DFT results

Na$_3$Cl$_2$Br (P-6m2) by PBE+D3(BJ) → hole effective mass (harmonic mean over directions) 1.091 m₀
HgZnTe2 (P3m1), +1.5% uniaxial strain along [0001], other dimensions held by PET-OMat-S (machine-learned potential) (remark: without LO-TO splitting) → maximum zone-center phonon frequency (no LO-TO splitting) 155 cm⁻¹
Mo by DFT-PBE → DOS near E$_F$ (about ±0.2 eV) 0.639 states/eV per atom, average Fermi velocity 7.756 10⁵ m/s, Hill-averaged shear modulus G$_H$ 120.9 GPa, E$_{VRH}$ 313.6 GPa, second-order elastic constant C$_{11}$ 458.7 GPa, second-order elastic constant C$_{12}$ 156.5 GPa; vs measured: shear modulus 126 GPa (bcc), Young's modulus 330 GPa (bcc), C11 463.7 GPa (bcc, 298 K), C12 176 GPa (single crystal, 293 K, ultrasonic)
CoHf$_2$ (Fm-3m) by SCAN → volume 18.7 Å³/atom
WC-type MoP, ε$_{biax}$ = -3% in the (10-10) plane by DFT-r2SCAN → volume 13.9 Å³/atom; vs measured: unstrained MoP (P-6m2): volume 14.35 Å³/atom (diffraction)
ZnHgSeTe (P3m1) by PET-MAD-S 1.6 (machine-learned potential) → lowest optical phonon frequency at Γ (imaginary shown as negative) 33.18 cm⁻¹
alpha-quartz SiO$_2$, +2.25% biaxial strain parallel to (0001), zero out-of-plane strain by Tersoff (force field) → lowest optical phonon frequency at Γ (imaginary shown as negative) 134.2 cm⁻¹
Pb2ZrGeO6 (Amm2), on the lattice of Pb2ZrSnO6 by DFT-PBEsol → hole effective mass (harmonic mean over directions) 0.663 m₀